First-principles data

LiBaIr in P4/nmm was studied in r²SCAN+rVV10, where its ΔE_f equals -0.01 eV/atom. a cubic ScPd₃H(221) slab in No. 221 was studied in r²SCAN+rVV10, where its surface formation energy equals 1.70 J/m². Within DFT (r2SCAN), an orthorhombic LiMgPd(010) slab in No. 55 is found to have a surface formation energy of 0.63 J/m². Within r²SCAN+rVV10, orthorhombic Sr₃IrC in No. 63 is found to have a mass density of 4.45 g/cm^3 and a crystal binding energy relative to isolated atoms of 4.38 eV/atom. Within hybrid DFT (HSE06), defect chalcopyrite HgAl₂Se₄ in No. 82 is found to have a theoretical direct gap E_g^dir of 2.42 eV, a mass density of 5.17 g/cm^3 and a decomposition energy ΔE_d (compound minus competing phases) of -24 meV/atom. Measurements on HgAl2Se4 (spinel, Fd-3m) find a density of 6.06 g/cm³ (metastable high-pressure phase, X-ray density). MoSe2: monolayer MoSe2 with 1 F, 2 Mo, 1 O and 2 H added, structure 2dece2 was studied in our DFT code (PBEsol), where its energy change from the start equals -4.23 eV. CN grafted onto the Si-polar (111) surface of 3C-SiC strained by +2.5% was studied in VASP (PBE), where its grafting energy (ΔE_graft) equals 0.351 eV per site, its ionisation potential equals 10.3 eV and its E_vac − E_CBM equals 9.13 eV. Within DFT (PBE), half-Heusler TiFeSb is found to have an atomic volume of 17.7 Å³/atom. Within r²SCAN+rVV10, monoclinic Ce₂N₂Po in No. 12 is found to have a mass density of 8.15 g/cm^3, a decomposition energy ΔE_d (compound minus competing phases) of 63 meV/atom and a crystal binding energy relative to isolated atoms of 5.82 eV/atom. Within DFT (PBE), OsB in P63/mmc is found to have a mass density of 15.93 g/cm^3, a decomposition energy ΔE_d (compound minus competing phases) of 329 meV/atom, a crystal binding energy relative to isolated atoms of 7.23 eV/atom and an electronic density of states at the Fermi level N(E_F) of 0.54 per eV per atom. Within r²SCAN+rVV10, trigonal TlHfSe₂ in No. 164 is found to have a net magnetization of 0.00 μB per atom. Within r²SCAN+rVV10, ε-ZrH₂ is found to have a net magnetization of 0.00 μB per atom. rhombohedral Sm₂PaPO₄ in No. 166 was studied in DFT (r2SCAN) (remark: 4f levels left out), where its theoretical band gap equals 0.53 eV. Within DFT (PBEsol), trigonal Cr₂N in No. 162 (compare: mixture) is found to have a PBEsol band gap of 0.00 eV. Experimentally, Cr2N (P-31m) has a band gap of 0 eV (metallic, no gap). tetragonal Cu₂BrCl in No. 122 was studied in r²SCAN+rVV10, where its mass density equals 4.92 g/cm^3, its decomposition energy ΔE_d (compound minus competing phases) equals 55 meV/atom and its crystal binding energy relative to isolated atoms equals 3.20 eV/atom. Within optB86b-vdW, rhombohedral Lu₂CI₂ in No. 166 is found to have a ΔE_f of -1.02 eV/atom. orthorhombic LaScO₃ in No. 74 was studied in DFT (r2SCAN), where its mass density equals 5.79 g/cm^3, its decomposition energy ΔE_d (compound minus competing phases) equals 16 meV/atom and its crystal binding energy relative to isolated atoms equals 7.11 eV/atom. In the lab, LaScO3 (perovskite, Pnma) shows a density of 5.786 g/cm³ (from unit-cell volume). Within DFT (r2SCAN), cubic Lu₂MgO₄ in No. 227 is found to have a net magnetization of 0.00 μB per atom. Within DFT (r2SCAN), orthorhombic Gd₃Y₂Pt₂Pb in No. 42 is found to have a net magnetization of 3.01 μB per atom. Within Quantum ESPRESSO (PBE, equivalent core), the H₂N–Si(NH)–O–Si–H surface dimer is found to have an O 1s binding energy shift of -0.41 eV, a Si 2p core-level shift of the left atom of 1.80 eV and a 2p core-level shift (CLS) of the right-hand silicon atom of 1.30 eV. Within DFT (r2SCAN), Ta2AlB6 in P6/mmm is found to have a net magnetization of 0.00 μB per atom. Within DFT (r2SCAN), K2H2TeO5 in P-1 is found to have an atomic volume of 15.1 Å³/atom. Within hybrid DFT (HSE06), ThN2H2 in P21/c is found to have a theoretical band gap of 3.86 eV. Within r²SCAN+rVV10, monoclinic CsBaInTe₃ in No. 12 is found to have a ΔE_f of -1.27 eV/atom. rhombohedral Ba₃YB₃N₆ in No. 166 was studied in DFT (PBE), where its ΔE_f equals -0.96 eV/atom. the Σ5(310) grain boundary in aluminum with co-segregated calcium and hydrogen was studied in DFT (PBE), where its grain boundary energy equals -0.780 J/m², its energy change on solute segregation equals -0.999 eV per solute, its segregation energy of the most weakly bound segregant equals -0.488 eV and its GB expansion equals 1.39 angstrom. Within VASP (PBE, rigid bands), H/Si₁Ge₁/H (strain +2.1%, 2.5E13 holes/cm²) is found to have a Stark shift ΔE_g of -35 meV. orthorhombic BaSi₂O₅ in No. 31 was studied in r²SCAN+rVV10, where its atomic volume equals 14.9 Å³/atom. Experiment gives BaSi2O5 (Pnma) a volume of 15.05 Å³/atom (diffraction). a monoclinic TlSbO₂(100) slab in No. 11 was studied in band alignment in G0W0 (on r²SCAN's bands), where its G₀W₀ ionization energy (IE) of the lowest-energy facet equals 5.97 eV and its electron affinity χ at the G_0W_0 level equals 2.58 eV. Within DFT (r2SCAN), hexagonal SrCdOS in No. 186 is found to have an atomic volume of 21.6 Å³/atom. a tetragonal KNa₂CuO₂(110) slab in No. 107 was studied in r²SCAN+rVV10, where its surface formation energy equals 0.62 J/m². a tetragonal Ni₃OsIr₂Pt₂(104) slab in No. 123 was studied in RPBE, where its ΔE_N (RPBE) equals -0.46 eV, its ΔE_O (RPBE) equals 0.36 eV and its RPBE adsorption energy difference E_ads(N) − E_ads(O) equals -0.82 eV.